Formula	Symmetry	System	Theory	Volume [Å³ per atom]	measured
SnTe	Pnma	(100)-plane biaxial strain: +0.8%	rev-vdW-DF2	32.6	unstrained SnTe (Fm-3m): volume = 31.11 Å³/atom (diffraction)